DFT results

At the PBEsol level, KLiO6Ta2 in R3 shows a formation energy from the elements of -2.72 eV/atom.
According to PBEsol, the (110) surface of VFe in Pm-3m (16.1 Å film) has a surface formation energy of 2.63 J m-2.
According to SevenNet-l3i5 (machine-learned potential), palladium at a substitutional site in face-centered cubic gold (1 out of 27) has a substitutional energy of -0.28 eV.
Experimentally, InTaO4 (P2/c) has a volume of 11.98 Å³/atom (diffraction). At the optB88-vdW level, wolframite InTaO4 in P2/c shows a mean atomic volume of 12.4 Å³/atom.
According to PBEsol, the (010) CLi surface in Immm (film thickness 21.7 Å) has a calculated min. direct gap of 2.659 eV.
According to PBEsol, the (010) CN2Ta3 surface in Cm (film thickness 8.9 Å) has a D(E) averaged from about 0.2 eV below to about 0.2 eV above EF of 0.461 states/eV per atom.
According to PBE+D3(BJ), a sheet of Ge2SiP3 in Cm (1 layer) has a cleavage energy of 0.44 J m-2.
At the PBE level, the (010) CdHg2Te5Zn2 surface in Cm (film thickness 4.4 Å) shows an electron affinity χ of 2.83 eV.
At the PBEsol level, the (10-11) surface of Mg3Cd in P63/mmc (3.7 Å film) shows a surface formation energy of 0.87 J m-2.
At the revPBE level, BrHg2P in R3m shows a D(E) averaged from about 0.2 eV below to about 0.2 eV above EF of 0.064 states/eV per atom.
At the PET-OMat-S (machine-learned potential) level, a neutral Zn vacancy in Zn4TeSe3 in P-43m (32-atom cell, from the pure elements) shows a defect formation enthalpy ΔHf of 2.63 eV.
At the GW (G0W0@PBE) level, Ga3InS4 in Pm shows a calculated band gap Eg of 2.65 eV.
According to PBEsol, the (100) CrCuF4 surface in Cmmm (film thickness 6.8 Å) (remark: doubtful) has an ionization potential of 5.73 eV.
According to PBE, the (110) B2 cobalt monosilicide surface (film thickness 5.9 Å) has a D(E) averaged from about 0.2 eV below to about 0.2 eV above EF of 0.658 states/eV per atom, a spin polarisation of the electronic states near the Fermi level of 4.78 % and a maximum local spin moment of 0.181 Bohr magnetons.
At the r2SCAN level, Cr5W2 in C2/m shows a mean atomic volume of 12.8 Å³/atom.
According to PBE, the (100) surface of MnP in Pnma (7.7 Å film) has a D(E) averaged from about 0.2 eV below to about 0.2 eV above EF of 0.670 states/eV per atom, a spin polarisation of the electronic states near the Fermi level of -11.50 % and a maximum local spin moment of 2.642 Bohr magnetons.
At the PBEsol level, Ge2N4Sn in P2_1/m shows a CBM effective mass of 0.19 m_e.
According to LDA, the (001) facet of MnSe (manganese selenide) in Fm-3m (film thickness 10.2 Å) has a D(E) averaged from about 0.2 eV below to about 0.2 eV above EF of 0.833 states/eV per atom, a spin polarisation of the electronic states near the Fermi level of -33.42 % and a maximum local spin moment of 3.693 Bohr magnetons.
At the HSE06 level, a neutral Mg-on-Al antisite in MgAl2SiO6 in P-3m1 (40-atom cell) (remark: doubtful) shows a net spin magnetic moment per cell of 0.000 Bohr magnetons and a maximum local spin moment of 0.000 Bohr magnetons.
At the MACE-MPA-0 (machine-learned potential) level, neutral lanthanum on the sodium site in LaNaO6Zr2 in Imm2 (supercell size: 40 atoms, reference: pure elements) shows a defect formation enthalpy ΔHf of -1.71 eV.
According to PBEsol, B substituting for Si (site 2 of 2) in GeSi3O8 in Cmmm (1 in 6) has a substitutional energy of 5.77 eV.
According to LDA, the (110) GeSnTe2 surface in P4/mmm (film thickness 6.1 Å) has an electron affinity χ of 3.81 eV.
At the rVV10 level, a sheet of SnCuO2 in P4mm (2 layers) (remark: doubtful) shows a workfunction of 5.00 eV.
At the r2SCAN level, the (100) Ge2PtTi surface in Pmn2_1 (film thickness 3.7 Å) shows an ionization potential of 4.29 eV.